iron palladium selenide (Fe5Pd7Se8) (Pm, monoclinic) by r2SCAN -> elastic shear modulus 33 GPa, E-modulus 88 GPa
ordered Hf0.25Zr0.75N (Pm-3m, cubic), spin-orbit: if heavy by the bands' velocities (r²SCAN, with PBEsol's spin-orbit correction) -> ω_p (r2SCAN + SOC correction, if any) 8.84 eV
W2ReB6 (Cmcm) by time-dependent r²SCAN -> energy of the dominant peak in the electron energy-loss spectrum from time-dependent DFT 26.3 eV
barium aluminum silicide (BaAlSi) (P-6m2, hexagonal) by r2SCAN -> main component V_zz of the aluminum EFG tensor 0.42 10²¹ V/m², aluminum quadrupole asymmetry parameter 0.00, C_Q(²⁷Al) 1.47 MHz
HfNb2CN2 (P-3m1) by r2SCAN -> bulk modulus 278 GPa
TiIrBi (F-43m) by r2SCAN -> calculated band gap 0.93 eV
TlGeAs (P-3m1, trigonal) by r²SCAN+rVV10 -> ΔE_f 0.02 eV/atom
copper rhodium oxide (CuRhO2) (P3m1, trigonal) by r²SCAN+U -> ΔE_f -0.73 eV/atom
neodymium palladium platinum oxide (Nd2PdPtO5) (Pna21, orthorhombic) by r2SCAN -> ΔE_f -2.21 eV/atom
tantalum carbide (TaC) (P63/mmc, hexagonal) by r²SCAN+rVV10 -> cell volume per atom 11.1 Å3/atom [experiment: TaC (Fm-3m): volume 11.04 Å³/atom (diffraction)]
PoSe3 (P21/m), (111) surface by r²SCAN+rVV10 (remark: perhaps lowered by a distortion) -> surface energy γ 0.26 J/m²
Zr5Cl4 (P-3m1) by r2SCAN -> elastic shear modulus 16 GPa, E-modulus 42 GPa
HgZnTi2O6 (R3) by r2SCAN -> ΔE_f -2.33 eV/atom
cesium potassium palladium carbide (Cs2K4Pd3C6) (C2221, orthorhombic), temperature: 300 by r2SCAN -> largest principal value of the r2SCAN BTE lattice thermal conductivity tensor at 300 K 2.86 W/(m·K), average LTC at 300 K excluding isotope scattering, from r2SCAN Boltzmann transport calculations 2.03 W/(m·K), 4-phonon to total scattering rate ratio for heat-carrying modes (phonon BTE, r2SCAN, 300 K) 23.0 %, mean free path above which phonons carry half of the heat at 300 K (Boltzmann transport, r²SCAN) 5.7 nm, lattice thermal conductivity κ_a at 300 K from r2SCAN BTE calculations 2.86 W/(m·K), r2SCAN lattice thermal conductivity κ_L in the b direction at 300 K from the phonon Boltzmann equation 2.81 W/(m·K)
Gd3NiSb3 (Imm2) by r2SCAN -> bulk modulus 71 GPa
Ti2MnGeO6 (R3, rhombohedral) by r²SCAN+U -> elastic shear modulus 37 GPa, E-modulus 100 GPa
Ca3Si8P14 (P21/c, monoclinic) by HSE06 -> cell volume per atom 20.5 Å3/atom
Fe-Co-Ga compound FeCo6Ga5 (Cmmm, orthorhombic) by r2SCAN -> ΔE_f -0.19 eV/atom
Ga5As5H5I2BrCl2 (Pmn21, orthorhombic) by HSE06+D3 -> calculated band gap 2.42 eV
thallium bismuth telluride (TlBiTe2) (R3m, rhombohedral), temperature: 300 by derived from AMSET without the carriers' screening of phonons (r²SCAN's bands fitted to HSE06's, with spin-orbit coupling), and from the phonons' Boltzmann equation (r²SCAN+rVV10) -> maximum p-type thermoelectric figure of merit at 300 K (calculated κ_L) 0.37
VTiGdSrO6 (P21, monoclinic) by derived from displacements and Berry phases for the dielectric response (r²SCAN+U) -> mean infrared-active phonon frequency 161 cm⁻¹
MgCuAgGeTe4 (I-4, tetragonal), (112) surface by r²SCAN+rVV10 (remark: may be polar) -> surface energy γ 0.52 J/m²
Li-La-Mg compound LiLaMg2 (P42/mmc, tetragonal), (111) surface by r2SCAN -> surface energy γ 0.86 J/m²
copper gallium rhodium oxide (Cu3Ga2RhO6) (P63/mcm, hexagonal) by r²SCAN+U -> ΔE_f -1.38 eV/atom